Calculated properties

Task: estimate the r2SCAN+U result for monoclinic Fe2 Mn3 O8 (C2/m, #12).
Answer: largest atom-resolved magnetic moment 3.62 μ_B, μ_0M_s 0.00 T and ferromagnetic stabilization energy relative to the lowest competing magnetic order -153 meV per magnetic atom

Task: estimate the r2SCAN result for rhombohedral Fe2 Ir1 Si1 (R-3m, #166).
Answer: largest atom-resolved magnetic moment 2.97 μ_B, μ_0M_s 1.27 T, absolute value of the spin polarization at E_F 7 % and ferromagnetic stabilization energy relative to the lowest competing magnetic order 54 meV per magnetic atom

Task: estimate the r2SCAN result for tetragonal Ni5 Rb2 Se5 (I4/m, #87) (remark: the magnetic order is undecided).
Answer: largest atom-resolved magnetic moment 0.95 μ_B, μ_0M_s 0.26 T, absolute value of the spin polarization at E_F 45 % and ferromagnetic stabilization energy relative to the lowest competing magnetic order 2 meV per magnetic atom

Task: estimate the r2SCAN result for orthorhombic Fe1 Ir1 P1 (Pnma, #62).
Answer: largest atom-resolved magnetic moment 2.52 μ_B, μ_0M_s 0.68 T, absolute value of the spin polarization at E_F 7 % and ferromagnetic stabilization energy relative to the lowest competing magnetic order 24 meV per magnetic atom

Q: What does r2SCAN+U give for triclinic Co6 Li11 O18 (P1, #1) (remark: the magnetic order is undecided)?
A: The largest atom-resolved magnetic moment is 1.32 μ_B, the μ_0M_s is 0.12 T and the ferromagnetic stabilization energy relative to the lowest competing magnetic order is -6 meV per magnetic atom.

Task: estimate the PBEsol result for NaFeS2 (I-42d).
Answer: largest atom-resolved magnetic moment 2.73 μ_B, μ_0M_s 0.00 T and ferromagnetic stabilization energy relative to the lowest competing magnetic order -225 meV per magnetic atom

Q: What does r2SCAN+rVV10 give for CrOF (P42/mmc)?
A: The largest atom-resolved magnetic moment is 2.37 μ_B, the μ_0M_s is 0.00 T and the ferromagnetic stabilization energy relative to the lowest competing magnetic order is -31 meV per magnetic atom.

Task: estimate the r2SCAN+U result for orthorhombic Fe1 O1 (Amm2, #38).
Answer: largest atom-resolved magnetic moment 3.41 μ_B, μ_0M_s 0.00 T and ferromagnetic stabilization energy relative to the lowest competing magnetic order -53 meV per magnetic atom
Experiment gives Fe1 O1 (Fm-3m) an ordered moment of 4.03 μB (for Fe, for the composition Fe₀.₉₉O, at 8 K, by neutron diffraction, on a powder).

Task: estimate the PBE result for tetragonal As2 Co1 U1 (P4/nmm, #129).
Answer: largest atom-resolved magnetic moment 1.47 μ_B, μ_0M_s 0.00 T, absolute value of the spin polarization at E_F 0.0 % and ferromagnetic stabilization energy relative to the lowest competing magnetic order -27 meV per magnetic atom
When it is measured, the net moment is 0.45 μB/atom (roughly).

Q: What does r2SCAN+U give for monoclinic Fe1 Na2 O3 (C2/m, #12)?
A: The largest atom-resolved magnetic moment is 3.28 μ_B, the μ_0M_s is 0.00 T and the ferromagnetic stabilization energy relative to the lowest competing magnetic order is -64.3 meV per magnetic atom.

Task: estimate the r2SCAN result for LaGdO3 (P3m1).
Answer: largest atom-resolved magnetic moment 6.85 μ_B, μ_0M_s 0.00 T and ferromagnetic stabilization energy relative to the lowest competing magnetic order -1.4 meV per magnetic atom

Task: estimate the r2SCAN+rVV10 result for tetragonal Co1 F2 (P4_2/mnm, #136).
Answer: largest atom-resolved magnetic moment 2.58 μ_B, μ_0M_s 0.00 T and ferromagnetic stabilization energy relative to the lowest competing magnetic order -16 meV per magnetic atom
Measurements on it find an ordered moment of 2.57 μB (rutile, powder, for Co, neutron diffraction).